Computed values

1. rock-salt SrS (Fm-3m): PBE0 calculated bandgap energy 4.08 eV; vs measured: band gap = 4.32 eV (an indirect gap, at an unstated temperature)
2. ZrSiC2 (P3m1), +1.2% uniaxial strain along [11-20]: HSE06@PBE calculated bandgap energy 1.67 eV
3. SrMg2N2 (P-3m1), +0.8% uniaxial strain along [11-20]: HSE06@PBE calculated bandgap energy 2.94 eV
4. rock-salt barium sulfide (Fm-3m): HSE06@PBE calculated bandgap energy 3.04 eV; vs measured: band gap = 3.78 eV (rock salt, indirect)
5. CaMgS2 (P4/mmm): HSE06@PBE calculated bandgap energy 3.25 eV
6. LiBeSb (P4/nmm): PBE0@PBE calculated bandgap energy 1.72 eV
7. Al3BN4 (P63mc): HSE06@PBE calculated bandgap energy 4.80 eV
8. KCu2Se2 (I4/mmm): DFT-PBEsol calculated bandgap energy 0.00 eV
9. B2 cesium chloride, at 1.5 GPa: GW (G₀W₀@PBE) calculated bandgap energy 7.73 eV; vs measured: CsCl (Pm-3m) at ambient pressure: band gap = 8.3 eV
10. rock-salt sodium chloride (Fm-3m): DFT-PBEsol calculated bandgap energy 5.05 eV; vs measured: band gap = 9.0 eV (approximate, optical absorption)
11. c-boron nitride, +1.5% uniaxial strain along [110]: GFN1-xTB (tight binding) calculated bandgap energy 9.43 eV; vs measured: unstrained BN (cubic, F-43m): band gap = 6.4 eV
12. 2H-SiC (P63mc), -0.5% biaxial strain in the (10-10) plane: GFN1-xTB (tight binding) calculated bandgap energy 2.69 eV; vs measured: unstrained SiC (2H, P63mc): band gap = 3.2 eV
13. LaZn (Pm-3m), -1.5% biaxial strain in the (110) plane, other dimensions held: DFT-PBEsol calculated bandgap energy 0.00 eV; vs measured: unstrained LaZn (B2, Pm-3m): band gap = 0 eV (a metal, no gap)
14. CdPbS2 (P-4m2), on the lattice of CdHgS2: PBE0 calculated bandgap energy 1.83 eV
15. InAlP2 (P3m1), -4.5% biaxial strain in the (0001) plane: B3LYP calculated bandgap energy 2.21 eV; vs measured: Al0.5In0.5P (alloy, F-43m): smallest direct gap = 2.61 eV (film, 6e+17 carriers per cm³, p-type cladding layer in laser structure, photoreflectance)
16. face-centered cubic titanium: AM05 calculated bandgap energy 0.00 eV; vs measured: Ti (P63/mmc): band gap = 0 eV (a metal, no gap)